First-principles data

According to DFT-PBEsol, WNb2CN2 (space group C2) has a mean distance from the W site to its 6 nearest neighbours of 2.204 Å.
At the DFT-PBEsol level, ZnHgSTe (space group Pmm2) (+4.5% shear strain between [100] and [001]) shows a mean distance to the nearest neighbour of 2.491 Å, a shortest distance from S to its first shell of neighbours of 2.391 Å and a longest distance from S to its first shell of neighbours of 2.574 Å.
According to DFT-PBEsol, WMo (space group Cmmm) (+2.4% biaxial strain in the (100) plane) has a lattice constant a of 3.091 Å, a lattice constant b of 4.554 Å, a lattice constant c of 4.550 Å, a density of 14.51 g/cm³, a mean distance to the nearest neighbour of 2.750 Å and a shortest distance from Mo to its first shell of neighbours of 2.750 Å.
At the GFN1-xTB (tight binding) level, In3GaN4 (space group P-43m) (+0.75% biaxial strain in the (001) plane) shows an energy relative to the unstrained cell of 0.602 meV/atom and a mean in-plane stress, positive in tension of 0.801 GPa.
According to MACE-MPA-0 (machine-learned potential), AuPO2 (space group R-3m) has an elastic constant C44 of 20.90 GPa, a Poisson's ratio (Hill average) of 0.376, a longitudinal speed of sound in a polycrystal of 4.007 km/s, a transverse speed of sound in a polycrystal of 1.789 km/s and an elastic Debye temperature of 252.9 K.
According to DFT-r2SCAN, Ca4HfN4 (space group P-1) has a volume of 17 Å³/atom.
According to DFT (LDA), Bi2NiAlO6 (space group R3) has a magnetic moment of 0.1 μB/atom.
According to DFT-PBEsol, Co5Pd2 (space group C2/m) has a formation energy of 0.1 eV/atom.
At the MACE-MPA-0+D3(BJ) (machine-learned potential) level, BaSrOS (space group P4/mmm) shows a volume of 25 Å³/atom.
According to mBJ, ordered AlAs0.5Sb0.5 (space group R3m) has an electron effective mass of 0.15 m_e.
Measurements on W (Im-3m) find a volume of 15.85 Å³/atom (diffraction). At the GFN1-xTB (tight binding) level, body-centered cubic W shows a volume of 17 Å³/atom.
At the DFT (LDA) level, ordered Sn0.5Ge0.5S (space group Pmn2_1) shows a volume of 21 Å³/atom.